How well do first-principles methods describe Eu2Au2Sn5 (P21/m)?

Volume
- calculated, r2SCAN meta-GGA: 25.39 Å³/atom
- measured: 25.04 Å³/atom (diffraction)